Simulation summary

vanadyl molybdate in P4/n, No. 85 by SCAN → spin magnetic moment of V 0.62 Bohr magnetons [expt.: ordered moment = 0.41 μB (for V, 2 K, neutron powder diffraction)]
HgSO4 in Pmn21 by HSEsol → formation energy -1.2 eV atom⁻¹ [expt.: formation enthalpy = -707.4 kJ/mol (powder, standard thermochemical table)]
dolomite calcium magnesium carbonate in R-3, No. 148 by HSE06 → theoretical electronic band gap 7.2 eV
gallium antimonide by MS2 → C33 81.6 GPa, C44 41.4 GPa, C66 41.4 GPa [expt.: C44 = 43.3 GPa (single crystal, 298 K, adiabatic)]
P12 Pr1 Ru4 in Im-3, No. 204 by vdW-DF3-opt2 (remark: 4f moments left out) → net magnetization 0.0 μ_B/atom
Yb2CdS4 in Fd-3m by revPBE → average volume per atom 26 Å^3/atom [expt.: volume = 24.24 Å³/atom (diffraction)]
calcium oxide by LAK → isotropic shear modulus 81.6 GPa, Young's modulus (isotropic average) 198 GPa, isotropic Poisson's ratio 0.214, C11 228 GPa, C12 59.5 GPa, C13 59.5 GPa [expt.: shear modulus = 81 GPa, Young's modulus = 181 GPa (polycrystal, 273 K), Poisson's ratio = 0.21 (isotropic average of measured elastic constants), C11 = 223 GPa (NaCl type, single crystal, 298 K, adiabatic), C12 = 57.81 GPa (rock salt, 298 K, sound velocities)]
Cs2 Hg1 Se8 Sn3 in P212121, No. 19 by r2SCAN → average volume per atom 35 Å^3/atom [expt.: volume = 33.20 Å³/atom (293 K, diffraction)]